Calculated properties

Fe3Co in P4/nmm by DFT (PBEsol) -> cell volume per atom 11.0 Å3/atom
MgGaAlO₄ in Cm, zinc-on-aluminum substitution (Zn(Al)) (6-fold site), substituted fraction x = 1/8 by r2SCAN+rVV10 -> total spin magnetic moment of the cell 1 Bohr magnetons, largest atomic spin magnetic moment 0.247 Bohr magnetons
HfTiAl4 in F-43m, neutral Ti-on-Hf antisite, 48-atom cell by HSEsol -> density of states within about 0.4 eV of the Fermi energy 0.257 states/eV per atom
Rb₃TiCl₆ in R3̄ by DFT (PBEsol) -> cell volume per atom 31.1 Å3/atom
BaScZn₂(110) surface in P4/mmm, 5.0 Å thin film by EV93 -> workfunction 2.48 eV
Mg₂TaPd₉ in P4/mmm, neutral nitrogen in an interstitial position (Nᵢ), supercell size: 24 atoms, reference: pure elements by r2SCAN meta-GGA -> E_f 1.02 eV
KNaCa₂Br₆ in R3 by r2SCAN meta-GGA -> cell volume per atom 33.2 Å3/atom
In₃GaAl₂N₄P₂ in C2 by SevenNet-l3i5 (machine-learned potential) -> cell volume per atom 16.3 Å3/atom
CaPt₃P in C2/m, neutral calcium vacancy (V(Ca)), supercell size: 30 atoms, reference: pure elements by DFT (PBEsol) -> E_f 3.98 eV
HfTiCoIn in P4mm by DFT (PBEsol) (remark: doubtful) -> magnetic moment per atom 0.19 μB/atom
ScBiSe₃ in R3m, titanium-on-scandium substitution (Ti(Sc)), 25% Ti-doped by PBEsol+DMFT -> long-time d-shell moment in the paramagnet (maximum over sites) 0.973 Bohr magnetons, max. d-shell μ_inst 1.540 Bohr magnetons
MnFeNiGa in F-43m by DFT (PBEsol) -> magnetic moment per atom 1.00 μB/atom; vs measured: saturation moment per atom 0.8625 μB (5 K, SQUID magnetometry)
HfPt₂NiSi₄ in Pm, silver-on-platinum substitution (Ag(Pt)) (9-fold site), substituted fraction x = 1/8 by HSE06 hybrid DFT -> substitution energy E_sub 2.28 eV
YPd₂Si₂(100) surface in I4/mmm, 6.1 Å thin film by SevenNet-0 (machine-learned potential) -> surface energy γ 1.19 J m-2
cubic perovskite BaOsO₃, neutral osmium vacancy (V(Os)), 35-atom supercell by DFT (PBEsol) -> density of states within about 0.4 eV of the Fermi energy 0.581 states/eV per atom, total spin magnetic moment of the cell 0.001 Bohr magnetons, largest atomic spin magnetic moment 0.000 Bohr magnetons
Mg2ZnSSe2 in Cmc21, (100) surface, 18.5 Å film by PET-OMat-S (machine-learned potential) -> surface energy γ 0.43 J m-2